First-principles data

1. magnesium orthogermanate in Imma, orthorhombic, +2% [001] uniaxial strain, lateral dimensions fixed: PBEsol (remark: without LO-TO splitting) ω_max(Γ) 759 1/cm [experiment: unstrained Mg2GeO4 (Fd-3m): highest zone-centre phonon 777 cm⁻¹ (powder, Raman)]